According to HSE06, calcium antimonide (Ca5Sb4) (Cmce) has a calculated least direct gap of 0.77 eV, a calculated band gap with spin-orbit coupling of 0.28 eV and a calculated least direct gap with spin-orbit coupling of 0.70 eV. At the GW (G0W0 from r2SCAN) level, zinc scandium sulfide (ZnSc2S4) (Fd-3m) shows a calculated least direct gap of 2.07 eV, a quasiparticle weight at valence top of 0.77, a quasiparticle weight at conduction bottom of 0.78, a calculated band gap with spin-orbit coupling of 2.04 eV and a calculated least direct gap with spin-orbit coupling of 2.04 eV. As measured, it has a band gap of 2.07 eV (powder, diffuse reflectance) and an optical gap of 2.1 eV (at 300 K, by optical measurement). According to HSE06, H8 O8 Sn1 Sr2 (P21/c) has a calculated least direct gap of 5.77 eV, a calculated band gap with spin-orbit coupling of 5.77 eV and a calculated least direct gap with spin-orbit coupling of 5.77 eV. According to HSE06, sodium tungsten fluoride (Na2WF7) (C2/c) has a calculated least direct gap of 2.06 eV. At the HSE06 level, Ir1 Na1 O8 S2 (C2/m) shows a calculated least direct gap of 3.74 eV, a calculated band gap with spin-orbit coupling of 3.71 eV and a calculated least direct gap with spin-orbit coupling of 3.71 eV. At the HSE06 level, barium nickel uranium sulfide (Ba2NiUS5) (Cmc21) shows a calculated least direct gap of 1.78 eV. According to HSE06, Na2LaInF8 (Pmmm) has a calculated least direct gap of 6.82 eV and a calculated band gap with spin-orbit coupling of 6.75 eV. According to HSE06, lithium yttrium neptunium fluoride (Li2YNpF8) (I-4) has a calculated least direct gap of 4.07 eV.